First-principles data

Q: What does DFT (PBEsol) give for Zr2N2Te [P63/mmc] (at 5 GPa)?
A: The lowest optical phonon at the zone centre (negative if imaginary) is 76.72 cm⁻¹.

Task: estimate the DFT (PBEsol) result for tetragonal MnAu$_2$ [I4/mmm, tetragonal].
Answer: net moment 1.32 μB/atom
Experimentally, MnAu2 (I4/mmm) has a saturation moment per atom of 1.16 μB (tetragonal, in a saturating field, field-induced ferromagnetic state, extrapolated to infinite field and 0 K, magnetization).

Task: estimate the MACE-MPA-0 (machine-learned potential) result for CaBi2HfO6 [R3].
Answer: lowest optical phonon at the zone centre (negative if imaginary) 67.92 cm⁻¹

Q: What does WC give for orthorhombic V$_5$Pd [Cmmm, orthorhombic] (external pressure of 3 GPa)?
A: The density of states within about 0.2 eV of the Fermi level is 0.904 states/eV per atom.

Q: What does optB88-vdW give for rhombohedral Y$_2$Ir$_3$Ga [R-3m, rhombohedral]?
A: The density of states within about 0.2 eV of the Fermi level is 0.548 states/eV per atom.

Task: estimate the AM05 result for orthorhombic TaRh$_2$ [Cmcm, orthorhombic] (biaxially strained by -3.6% in the (010) plane).
Answer: density of states within about 0.2 eV of the Fermi level 0.718 states/eV per atom

Task: estimate the HSE06 hybrid DFT result for orthorhombic LaLuSe$_3$ [Pnma, orthorhombic].
Answer: computed smallest direct gap 2.901 eV

Task: estimate the r2SCAN meta-GGA result for cubic AgTeF$_6$ [Fm-3m, cubic] (under biaxial strain of +2.4% in the (111) plane, other dimensions fixed).
Answer: density of states within about 0.2 eV of the Fermi level 0.203 states/eV per atom, energy relative to the unstrained cell 5.613 meV/atom and mean in-plane stress, positive in tension 1.714 GPa

Task: estimate the r2SCAN meta-GGA result for tetragonal ordered Cd$_{1.5}$Zn$_{0.5}$Au [P4/mmm, tetragonal].
Answer: density of states within about 0.2 eV of the Fermi level 0.271 states/eV per atom, Drude plasma energy (mean over directions) 7.814 eV, Drude plasma energy (in the basal plane) 8.058 eV, Drude plasma energy (along c) 7.302 eV, resistivity times mean free path, ρλ (mean over directions) 10.82 10⁻¹⁶ Ω m² and resistivity times mean free path, ρλ (in the basal plane) 10.20 10⁻¹⁶ Ω m²

Q: What does r2SCAN meta-GGA give for rhombohedral SrAu$_2$Cd [R-3m, rhombohedral]?
A: The density of states within about 0.2 eV of the Fermi level is 0.379 states/eV per atom, the mean Fermi velocity is 8.828 10⁵ m/s, the Drude plasma energy (mean over directions) is 5.904 eV, the Drude plasma energy (in the basal plane) is 6.728 eV, the resistivity times mean free path, ρλ (mean over directions) is 14.43 10⁻¹⁶ Ω m² and the resistivity times mean free path, ρλ (in the basal plane) is 11.50 10⁻¹⁶ Ω m².

Q: What does DFT (PBEsol) give for monoclinic Li$_3$PTeSe$_3$ [Cm, monoclinic] (biaxially strained by +0.75% in the (100) plane)?
A: The static permittivity is 10.1.

Q: What does r2SCAN meta-GGA give for BaTe [Pm-3m]?
A: The volume is 38.2 Å³/atom.
In experiments on BaTe (Fm-3m), the volume is 42.62 Å³/atom (diffraction).